DFT results

Q: What does r²SCAN give for monoclinic Y4AsP2Se (space group P2/m)?
A: The lattice constant a is 7.013 Å, the lattice constant b is 4.048 Å, the lattice constant c is 7.038 Å, the density is 5.033 g/cm³, the mean distance to the nearest neighbour is 2.834 Å and the β of the conventional cell is 109.3 °.

Task: estimate the r²SCAN result for tetragonal Mo2Al3 (space group I4/mmm) (+2.4% isotropic strain within the (001) plane).
Answer: lattice constant a 3.407 Å, lattice constant c 13.55 Å, density 5.763 g/cm³, mean distance to the nearest neighbour 2.596 Å, shortest distance from Al to its first shell of neighbours 2.660 Å and longest distance from Al to its first shell of neighbours 2.865 Å

Q: What does PBEsol give for Ce2Pt4ZnSn3 (space group P-4m2) (-2.25% biaxial strain in the (110) plane)?
A: The lattice constant a is 4.469 Å, the lattice constant c is 10.50 Å, the density is 11.76 g/cm³, the mean distance to the nearest neighbour is 2.724 Å, the shortest distance from Sn to its first shell of neighbours is 2.545 Å and the longest distance from Sn to its first shell of neighbours is 2.633 Å.

Task: estimate the r²SCAN result for tetragonal Ti4FeRh (space group P4/mmm).
Answer: lattice constant a 3.018 Å, lattice constant c 9.674 Å, density 6.598 g/cm³ and mean distance to the nearest neighbour 2.620 Å

Q: What does r²SCAN give for Ti5CrMn6 (space group Immm)?
A: The lattice constant a is 4.153 Å, the lattice constant b is 5.870 Å, the lattice constant c is 12.41 Å, the density is 6.818 g/cm³, the mean distance to the nearest neighbour is 2.494 Å and the shortest distance from Mn to its first shell of neighbours is 2.463 Å.

Task: estimate the HSE06+D3 result for monoclinic C12H14N4O2 (space group P2_1/c) (at 1.5 gigapascals).
Answer: lattice constant a 8.106 Å, lattice constant b 8.102 Å, lattice constant c 9.135 Å, density 1.577 g/cm³, mean distance to the nearest neighbour 1.149 Å and shortest distance from C to its first shell of neighbours 1.077 Å
Experimentally, C12H14N4O2 (P21/c) has a = 8.165, b = 8.7 Å (288 K, X-ray diffraction, on the paper's own axes).

Q: What does r²SCAN give for Ni2AuCuIn2 (space group P-6m2)?
A: The lattice constant a is 4.445 Å, the lattice constant c is 5.462 Å, the density is 10.80 g/cm³ and the mean distance to the nearest neighbour is 2.566 Å.

Q: What does r²SCAN give for tetragonal LaBi2O4I (space group P4/mmm)?
A: The lattice constant a is 4.011 Å, the lattice constant c is 9.775 Å, the density is 7.895 g/cm³ and the mean distance to the nearest neighbour is 2.471 Å.
Experiment gives it a = 4.001, c = 9.656 Å (diffraction).

Task: estimate the r²SCAN result for Ga7P2As3Sb2 (space group Cm) (at 0.5 GPa).
Answer: lattice constant a 28.93 Å, lattice constant b 4.049 Å, lattice constant c 5.712 Å, density 5.155 g/cm³, mean distance to the nearest neighbour 2.436 Å and shortest distance from As to its first shell of neighbours 2.446 Å

Task: estimate the PBEsol result for trigonal Li3PrBi2 (space group P-3m1).
Answer: lattice constant a 4.641 Å, lattice constant c 7.388 Å, density 6.985 g/cm³ and mean distance to the nearest neighbour 2.882 Å
In experiments on Li3PrBi2 (P-3m1), a = 4.667 Å (single crystal, 200 K, single-crystal X-ray diffraction).

Task: estimate the HSE06 result for trigonal CsPdO6Br (space group P312) (+1.5% isotropic strain within the (11-20) plane).
Answer: lattice constant a 5.028 Å, lattice constant c 6.939 Å, density 4.592 g/cm³, mean distance to the nearest neighbour 1.952 Å, shortest distance from Pd to its first shell of neighbours 1.977 Å and longest distance from Pd to its first shell of neighbours 1.990 Å

Q: What does HSE06 give for BaHfAsPO8 (space group Cm) (+0.8% biaxial strain in the (100) plane)?
A: The lattice constant a is 8.594 Å, the lattice constant b is 5.473 Å, the lattice constant c is 7.996 Å, the density is 4.859 g/cm³, the mean distance to the nearest neighbour is 1.733 Å and the shortest distance from P to its first shell of neighbours is 1.506 Å.

Task: estimate the r²SCAN result for Pb4Sn3Se2Te5 (space group R3m) (-2.25% biaxial strain in the (0001) plane).
Answer: lattice constant a 4.396 Å, lattice constant c 79.47 Å, density 7.420 g/cm³, mean distance to the nearest neighbour 3.080 Å, shortest distance from Sn to its first shell of neighbours 2.944 Å and longest distance from Sn to its first shell of neighbours 3.258 Å

Q: What does PBEsol give for orthorhombic Co3Fe2Ni2 (space group Imm2) (at 15 gigapascals)?
A: The lattice constant a is 2.392 Å, the lattice constant b is 3.406 Å, the lattice constant c is 16.85 Å, the density is 9.818 g/cm³, the mean distance to the nearest neighbour is 2.386 Å and the mean distance from the Co site to its 12 nearest neighbours is 2.402 Å.

Task: estimate the r²SCAN result for trigonal BaRhBiO6 (space group P312).
Answer: lattice constant a 5.435 Å, lattice constant c 5.722 Å, density 6.186 g/cm³ and mean distance to the nearest neighbour 2.057 Å

Q: What does r²SCAN give for PdCu2Si (space group I4/mmm)?
A: The lattice constant a is 3.579 Å, the lattice constant c is 7.830 Å, the density is 8.662 g/cm³, the mean distance to the nearest neighbour is 2.531 Å and the shortest distance from Pd to another atom is 2.531 Å.